First-principles data

DFT (PBEsol) predicts that a sheet of PtSSe (in the unit cell of SnSSe) (remark: doubtful) has an electron affinity of 4.98 eV.
SevenNet-l3i5 (machine-learned potential) predicts that Cr5P4I4 (P3m1) (remark: without LO-TO splitting) has a top optical phonon of 425 cm⁻¹.
PET-OMat-S (machine-learned potential) predicts that HfZrIn6 (I4mm) has an elastic constant C44 of 22.72 GPa.
DFT (PBE) gives ZnSnO3 (R3c) (under biaxial strain of +3% in the (0001) plane) a volume of 12.1 Å³ per atom.
PET-OMAD-S (machine-learned potential) gives Ti2Nb3CN4 (Immm) (under biaxial strain of +1.2% in the (010) plane) a volume of 10.4 Å³ per atom.
DFT (PBE) predicts that 4H-SiC (P63mc) has a volume of 10.5 Å³ per atom. As measured, SiC (R3m) has a volume of 10.34 Å³/atom (diffraction).
DFT (PBEsol) gives Fe2CoPt2Cu3 (Pmm2) a volume of 12.3 Å³ per atom.
DFT (PBEsol) predicts that IrCuAl6 (P-6m2) (at 7.5 GPa) has a computed band gap of 0.00 eV.
WC predicts that RhCoAs (Pnma) (uniaxial [010] strain of +3.6%) has a net moment of 0.11 μB per atom.
LAK predicts that HfZrSe4 (Pc) (remark: doubtful: it includes the strain energy of another functional's geometry) has an energy of formation of -1.29 eV per atom.
DFT (PBE) predicts that Ge11Si3 (Cm) (remark: doubtful) has a mean electron mass of 0.14 electron masses.
DFT (PBE) gives Co2VSi6 (P-3m1) a density of 4.548 g/cm³, a mean distance to the nearest neighbour of 2.318 Å, a lattice constant a of 3.651 Å, a lattice constant c of 10.67 Å and a mean distance from the V site to its 8 nearest neighbours of 2.593 Å.